First-principles data

[GGA-PBEsol] Ba6Pt2PdAu [R3], Ni substituting for Pt (site 1 of 2), 1 in 6: substitutional energy = 1.97 eV
[HSE] BaY4In5(101) surface [P4/mmm], thickness t = 11.1 Å: work function Φ = 3.21 eV
[GGA-PBEsol] CaCdOS [Pmm2] (remark: doubtful): mh* (harmonic average over directions) = 0.687 m₀
[PET-OMat-S (machine-learned potential)] Sr2CaIr [Pnma], neutral interstitial Xe atom, 32-atom cell, chemical potentials of the pure elements: defect formation energy = 2.19 eV
[HISS] AcLaS4, (010) surface slab, ca. 8 Å thick, in the ordered crystal's own setting, outermost Ac sites occupied by Sc: computed minimum vertical band gap = 2.564 eV
[r²SCAN] Mo7CrN8 [P3m1], Bi substituting for Mo (site 3 of 3), 1 in 14: substitutional energy = 5.94 eV
[r²SCAN] NaCu4S4 [P-3m1], neutral Cu vacancy (4-fold site), 36-atom cell, from the pure elements: defect formation energy = 0.93 eV
[HISS] SnGeIn4Se8 [R3m]: DOS near EF (about ±0.4 eV) = 0.155 states/eV per atom
[GGA-PBEsol] SrAgSi [I-4m2], neutral interstitial N atom, 30-atom cell, chemical potentials of the pure elements: defect formation energy = -1.14 eV
[GGA-PBEsol] Ni5In3 [Cmmm]: cell volume per atom = 13.7 Å³/atom
[HSE] BaCuSb [P63/mmc], substitutional Si impurity at the Sb site, 1/8 substitution: computed E_gap (HOMO-LUMO) = 0.000 eV
[r²SCAN] pyrochlore-type In2Si2O7, substitutional W impurity at the In site, 1/8 substitution: unit cell dimension a = 9.419 angstrom, ⟨dNN⟩ (dopant site, 2-fold coordination) = 2.050 angstrom, volume change per atom = -0.409 %
[r²SCAN] BaAl2Ti2O8 [P-3], neutral vacant O site (3-fold site), 26-atom cell, chemical potentials of the pure elements: defect formation energy = 6.43 eV
[BEEF-vdW] Ba2PdAu3Zn4 [P-4m2], neutral vacant Au site (5-fold site), 30-atom cell, chemical potentials of the pure elements (remark: doubtful: it includes the strain energy of another functional's geometry): defect formation energy = 1.22 eV
[PET-MAD-S 1.6 (machine-learned potential)] La2PdGe2 [C2/m], neutral Ge-on-Pd antisite, 30-atom cell, chemical potentials of the pure elements: defect formation energy = 0.82 eV
[r²SCAN] Fe3Al4 [I4/mmm], Zn substituting for Fe (9-fold site), 1 in 15 (remark: doubtful: it includes the strain energy of another functional's geometry): substitutional energy = -0.49 eV
[r²SCAN] V2Sn2S5Se3 [Pm], substitutional Cl impurity at the Se site (site 2 of 3), 1/6 substitution: total magnetic moment per cell = 4.953 μ_B, maximum spin magnetic moment on a single atom = 1.508 μ_B
[r2SCAN+SOC] La9In3N2 [P-3m1]: DOS near EF (about ±0.4 eV) = 0.811 states/eV per atom
[r²SCAN] Pd12GaSb3 [P4/mmm], neutral Pd-on-Sb antisite (site 2 of 2), 32-atom cell, chemical potentials of the pure elements: defect formation energy = 0.98 eV
[r²SCAN] Cr3N(11-20) surface [P6322], thickness t = 9.2 Å: E_surf = 3.00 J m⁻²
[HSE12s] CrFeSb4(110) surface [P2/m], thickness t = 11.1 Å: work function Φ = 4.59 eV
[HISS] Nb8Ge(100) surface [Fmmm], thickness t = 9.2 Å: work function Φ = 4.41 eV
[r²SCAN] Hf2Ti3VN6 [Pm], neutral vanadium-on-Ti antisite (site 1 of 3), 24-atom cell, chemical potentials of the pure elements (remark: doubtful): defect formation energy = 1.35 eV
[MACE-MPA-0 (machine-learned potential)] La2CuPd5Ni4 [Cmmm]: bulk modulus = 118 GPa
[r²SCAN] LaPdAuSn2(100) surface [P4/nmm], thickness t = 9.2 Å: average nearest-neighbor distance ⟨dNN⟩ = 2.793 angstrom, distance between the top and bottom atomic planes of the slab = 7.766 angstrom, shortest interatomic distance = 2.601 angstrom
[LDA] Sn2Pt2S3Se5 [P3m1], neutral Sn interstitial, 48-atom cell: computed E_gap (HOMO-LUMO) = 0.000 eV
[MACE-MPA-0 (machine-learned potential)] PtSTe [P21/m] (remark: doubtful: it relaxed to a cell whose proportions differ from the given one's by over 8%): E_f = -0.37 eV per atom
[PET-OMat-S (machine-learned potential)] AgCu8In3 [Cm], neutral vacant In site (next to 3 Ag, 12 Cu and 1 In), 36-atom cell, chemical potentials of the pure elements: defect formation energy = 1.61 eV
[r2SCAN+SOC] Sc5ZrRh4(110) surface [P4/mmm], thickness t = 9.0 Å (remark: doubtful): DOS near EF (about ±0.2 eV) = 0.729 states/eV per atom
[HSEsol] Pd2B(010) surface [Pnnm], thickness t = 7.6 Å: computed Eg = 0.00 eV
[BEEF-vdW] Co2PtTe6(10-10) surface [P-31m], thickness t = 11.6 Å: DOS near EF (about ±0.2 eV) = 0.648 states/eV per atom
[r²SCAN] Ag3Sn [P63/mmc]: cell volume per atom = 18.9 Å³/atom [lab value: Ag3Sn (Pmmn): volume = 18.49 Å³/atom (diffraction)]